{"formula": "ordered Cd0.2Mg0.6Zn0.2S0.4Te0.6", "sg": "Cm", "case": "-0.8% biaxial strain in the (001) plane", "xc": "r²SCAN", "atomic volume [Å³/atom]": 28.2}
{"formula": "Al3Ni2", "sg": "I4/mmm", "xc": "r²SCAN", "atomic volume [Å³/atom]": 12.5}
{"formula": "Rb2TeI6", "sg": "Fm-3m", "case": "on the lattice of Cs2TeI6", "xc": "HSE06", "calculated energy band gap [eV]": 2.07, "experimental value": "unstrained Rb2TeI6 (P4/mnc): optical gap = 1.46 eV (300 K, diffuse reflectance)"}
{"formula": "MgZnZr", "sg": "P4/nmm", "case": "+2.4% biaxial strain in the (001) plane", "xc": "HSE12s", "remark": "doubtful", "energy relative to the unstrained structure [meV atom⁻¹]": 4.251}